According to GGA-PBE, a neutral arsenic vacancy in Ca2Mg4AsN3 in Cm (50 atoms/cell) (remark: doubtful: the moment doesn't fit the electron count, so bands are partly filled on this k-mesh) has a theoretical largest gap near EF of 0.533 eV and a theoretical energy separation between the highest filled and lowest empty states of 0.000 eV. According to GGA-PBEsol, a thin film exposing the (101) face of Ni2TlS2 (≈7 Å thick, S → Se substitution at the outermost S sites) has a work function φ of 4.42 eV. At the r²SCAN level, Ge substituting for Sb in ZnSnSb2 in I-42d (1 in 16) (remark: doubtful) shows a substitution energy of 0.58 eV. According to GGA-PBE, alpha-lithium nitride has a theoretical bandgap energy of 1.08 eV. Experimentally, it has a band gap of 2.18 eV (hexagonal alpha-Li3N, single crystal, optical measurement). At the GGA-PBEsol level, a (11-20)-oriented AlB2-type scandium diboride surface in P6/mmm (7.8 Å thick film) shows a surface energy σ of 3.25 J/m2. At the r²SCAN level, a neutral Ge-on-Ga antisite (next to 9 Ga and 3 Ge) in Ga3Ge2 in R-3m (35-atom cell) shows a near-Fermi-level density of states (DOS, window half-width ≈ 0.4 eV) of 0.420 states/eV per atom. At the GGA-PBE level, TeSe5 in C2 (remark: doubtful) shows a c lattice constant of 7.836 Å. At the r²SCAN level, a (11-20)-oriented In4NP3 surface in R3m (8.1 Å thick film) shows a theoretical bandgap energy of 1.05 eV. According to GFN1-xTB (tight binding), B substituting for C (site 1 of 4) in GeSi4C4Sn in P3m1 (1 in 12) has a near-Fermi-level density of states (DOS, window half-width ≈ 0.4 eV) of 0.050 states/eV per atom. According to MACE-MPA-0 (machine-learned potential), a (100)-oriented PdPtS2 surface in P2/m (21.4 Å thick film) has a surface energy σ of 0.67 J/m2. At the GGA-PBE level, a (010)-oriented NiAuSn8 surface in C222 (11.6 Å thick film) shows a work function φ of 4.06 eV. At the MACE-MPA-0 (machine-learned potential) level, palladium ditelluride in C2/m shows a cell volume per atom of 25.4 Å³/atom. Experimentally, PdTe2 (P-3m1) has a volume of 23.90 Å³/atom (113 K, diffraction). According to PET-OMat-S (machine-learned potential), antimony replacing tungsten in VWN2 in Pmm2 (sublattice concentration 1/8) has a substitution energy of 4.67 eV. At the SCAN level, A15 Nb3Al in Pm-3n shows a ΔEf of -0.22 eV/atom. As measured, it has a formation enthalpy of -77 kJ/mol (powder, 298 K, Knudsen effusion vapour pressure). According to r²SCAN+D3(BJ)-ATM, an ultrathin sheet of CaBiS2F in P4/nmm (1-layer-thick film) has a mh* (harmonic average over directions) of 0.089 m_0. At the GGA-PBEsol level, a (010)-oriented C54 titanium disilicide surface in Fddd (10.2 Å thick film) shows a near-Fermi-level density of states (DOS, window half-width ≈ 0.2 eV) of 0.569 states/eV per atom. At the GGA-PBE level, a (11-20)-oriented NiCuAl surface in P3m1 (5.3 Å thick film) shows a near-Fermi-level density of states (DOS, window half-width ≈ 0.2 eV) of 0.539 states/eV per atom. According to GGA-PBE, a neutral oxygen vacancy (site 3 of 4) in HZO in Pmmn (48 atoms/cell) has a greatest distance moved by any host atom of 0.182 Å. At the GGA-PBE level, RbYCdAs2 in Cmc21 shows an average electron effective mass of 0.34 m_0. According to r²SCAN+rVV10, a sheet of Mo3S4SeTe in Cm (1 layer) (remark: doubtful: it includes the strain energy of another functional's geometry) has a ΔEf of -0.80 eV/atom. At the GGA-PBE level, a (100)-oriented Ga6P5As surface in C2 (17.6 Å thick film) shows an electron affinity of 4.14 eV. According to GGA-PBE, a neutral titanium vacancy in TiTaAl4 in Amm2 (36 atoms per supercell, pure elements as reference) (remark: doubtful: it includes the strain energy of another functional's geometry) has a defect formation enthalpy ΔHf of 1.89 eV. According to GGA-PBEsol, a (11-20)-oriented Ti2AlN surface in P63/mmc (5.9 Å thick film) has an average distance from each atom to its closest neighbor of 2.164 Å, a film thickness measured between the outermost atomic centers of 4.390 Å and a minimum nearest-neighbour distance of 1.917 Å. At the GGA-PBE level, Sn substituting for Al (5-fold site) in Al2SiO5 in Pnnm (1 in 8) shows a unit-cell edge length a of 8.232 Å, a cell length b of 8.174 Å, a c lattice constant of 5.659 Å, an average bond length at the dopant site (5 nearest neighbors) of 2.127 Å and a relative change in mean atomic volume of 7.809 %. At the r²SCAN level, a neutral titanium vacancy (site 2 of 3) in ZrTi3O8 in Pm (24 atoms per supercell, pure elements as reference) shows a defect formation enthalpy ΔHf of 14.78 eV. At the GGA-PBE level, Al3BAs4 in P-43m shows a cell volume per atom of 21.0 Å³/atom. At the rSCAN level, Ni7Si4 in P-6m2 (remark: doubtful: the average over energy may be far from the value at the Fermi level itself, and can even change the other way) shows a near-Fermi-level density of states (DOS, window half-width ≈ 0.4 eV) of 0.461 states/eV per atom. At the r²SCAN level, the (11-20) surface of Ge2Sn in P-3m1 (4.2 Å film, hydrogen-capped) shows an electron affinity of 3.15 eV. According to GGA-PBEsol, a neutral oxygen vacancy (next to 2 Cr and 1 Mn) in CrMnO4 in Cmmm (24 atoms/cell) has an average outward movement of the atoms coordinating the defect site of 0.116 Å and a greatest distance moved by any host atom of 0.181 Å. According to DFT-LDA, phosphorus replacing arsenic (site 1 of 2) in Cu8SbAs3 in Amm2 (sublattice concentration 1/6) (remark: doubtful: it includes the strain energy of another functional's geometry) has a substitution energy of -0.02 eV. At the GGA-PBEsol level, a (010)-oriented Cd3S2Se surface in Imm2 (12.6 Å thick film) shows a VBM depth below vacuum of 5.77 eV. At the PBE+D3 level, a (11-20)-oriented rhombohedral cesium germanium bromide surface in R3m (16.0 Å thick film) shows a VBM depth below vacuum of 5.57 eV.